tetragonal Ag2S in No. 96, (100) facet, 8.9 Å thick film by PBEsol -> calculated smallest direct gap 0.947 eV [experiment: bulk Ag2S (P21/c): band gap 1.1 eV]
orthorhombic TiNiSi2 in No. 31, (100) facet, 3.8 Å thick film by r2SCAN (remark: doubtful: it includes the strain energy of another functional's geometry) -> surface energy 1.6 J/m²
rhombohedral ordered InAl0.5Ga0.5ZnO4 in No. 160 by MACE-MPA-0+D3(BJ) (machine-learned potential) -> shear modulus (Hill average) 56.52 GPa, Young's modulus (Hill average) 151.9 GPa, elastic constant C11 234.6 GPa, elastic constant C12 129.0 GPa, elastic constant C13 118.1 GPa, elastic constant C33 263.3 GPa
K2Pt4Se3S3 in Cm, neutral Se vacancy (site 1 of 2), 24-atom cell by B3LYP -> calculated widest gap near the Fermi level 1.033 eV, calculated gap between filled and empty levels 1.033 eV
TaWSe2Te2 in P-6m2, V substituting for W, 1 in 4 by rev-vdW-DF2 -> lattice constant a 3.486 Å, lattice constant c 13.50 Å, mean distance from the doped site to its 6 nearest neighbours 2.674 Å, change in volume per atom 0.150 %
zinc-blende GaAs in F-43m, (110) surface, 16.3 Å film by PBE -> mean distance to the nearest neighbour 2.477 Å, distance between the film's outermost nuclei 14.72 Å, shortest distance between two atoms 2.457 Å
orthorhombic Ti2HfCN2 in No. 44, (010) facet, 8.7 Å thick film by SevenNet-0 (machine-learned potential) -> surface energy 1.5 J/m²
orthorhombic CsBaI3 in No. 62, (010) facet, 10.5 Å thick film by WC -> electron affinity 1.5 eV
MnP-type NiSi, (100) facet, 5.2 Å thick film by SevenNet-0 (machine-learned potential) -> surface energy 1.7 J/m²
Sr2AuC, (001) thin film, thickness ~10 Å, Hg replacing the outermost Au atoms by PBE+D3(BJ) -> density of states within about 0.2 eV of the Fermi level 1.080 states/eV per atom
Nb2W2Te3Se5, sheet by r2SCAN (remark: doubtful: it includes the strain energy of another functional's geometry) -> energy of mixing from NbWSe4 and NbWTe4 as such sheets 15.67 meV/atom
B33 HfNi in No. 63 by PBEsol -> lattice constant a 3.200 Å, lattice constant b 9.722 Å, lattice constant c 4.018 Å, density 12.60 g/cm³, mean distance to the nearest neighbour 2.606 Å, shortest distance between two atoms 2.587 Å [experiment: a = 3.202, b = 9.758, c = 4.095 Å (polycrystal, 295 K, X-ray diffraction, on the paper's own axes)]
monoclinic In2Al2BAs5 in No. 8 by PBEsol -> mean electron mass 0.08 electron masses
C15 ZrV2 in No. 227, substitutional molybdenum impurity at the zirconium site, sublattice concentration 1/8 by SCAN (remark: doubtful) -> density of states within about 0.4 eV of the Fermi level 1.579 states/eV per atom
rhombohedral ordered CdS0.5Se0.5 in No. 166 by r2SCAN -> density of states within about 0.4 eV of the Fermi level 0.058 states/eV per atom
tetragonal PdGa5 in No. 140, neutral gallium monovacancy (9-fold site), 24-atom host supercell, Pd-rich regime by PBEsol -> defect formation energy 0.5 eV
ZnCd3O4 in P-43m by PBE -> highest zone-centre vibration of the computed cell 470.1 cm⁻¹, energy of mixing from ZnO and CdO in the F-43m structure 13.26 meV/atom
orthorhombic K4Ag2NbVS8 in No. 22 by PBE -> volume 28 Å³ per atom
21R-SiC by PBEsol -> lattice constant a 3.081 Å, lattice constant c 52.90 Å [experiment: a = 3.08, c = 52.89 Å (21R)]
tetragonal SrCaSbI in No. 123 by HSE06+D4 -> calculated smallest direct gap 0.229 eV
trigonal W2CO in No. 156, (11-20) facet, 4.4 Å thick film by PBE (remark: doubtful: it includes the strain energy of another functional's geometry) -> surface energy 1.4 J/m²
TiVO4 in Cmmm, neutral B interstitial, 24-atom cell by HSE06 -> net spin moment of the cell 7 μB, largest spin moment on one atom 1.272 μB
rutile TiO2 in P42/mnm, neutral O vacancy, 24-atom cell by LDA -> mean outward shift of the defect site's first shell of neighbours 0.328 Å, largest shift of a host atom 0.387 Å
tetragonal Co2NiSi6 in No. 139, (100) facet, 7.5 Å thick film by r2SCAN -> density of states within about 0.2 eV of the Fermi level 0.505 states/eV per atom
W3S5Te, neutral W vacancy (next to 5 S and 1 Te) in a sheet, 27-atom cell by r2SCAN (remark: doubtful) -> electron affinity 4.9 eV
PtS2 in P-3m1, sheet, 1 layer by r²SCAN+rVV10 (remark: doubtful) -> hole mass (harmonic mean over directions) 0.757 m_e
orthorhombic Na2CuO2 in No. 71 by RPBE -> net moment 0.0 μB per atom
trigonal Al2Cu in No. 164, neutral aluminum antisite on the copper site, 27-atom host supercell, Al-rich regime by PBEsol (remark: doubtful) -> defect formation energy 0.2 eV
rhombohedral ordered Na0.5Li0.5Ta0.5Nb0.5O3 in No. 146 by LDA (remark: doubtful: it includes the strain energy of another functional's geometry) -> energy of mixing from NaLiNb2O6 and NaLiTa2O6 in the R3 structure 1.867 meV/atom
monoclinic ordered CdSe0.1S0.1Te0.8 in No. 6 by Stillinger-Weber (force field) -> shear modulus (Hill average) 21.97 GPa, Young's modulus (Hill average) 56.73 GPa, highest zone-centre vibration of the computed cell 327.7 cm⁻¹, energy of mixing from Cd5STe4 and Cd5SeTe4 in the Cm structure -0.401 meV/atom, Poisson's ratio (Hill average) 0.291, longitudinal speed of sound in a polycrystal 3.587 km/s
orthorhombic Cs2Te5 in No. 63, substitutional barium impurity at the cesium site (site 2 of 2), x_Ba = 25% by PBEsol -> lattice constant a 9.199 Å, lattice constant b 12.01 Å, lattice constant c 9.721 Å, mean distance from the doped site to its 10 nearest neighbours 3.735 Å, change in volume per atom -4.998 %
hexagonal AlN in No. 187, two-dimensional structure, thickness of 3 layers by SCAN -> electron affinity 2.4 eV [experiment: AlN (P63mc): electron affinity 1.9 eV]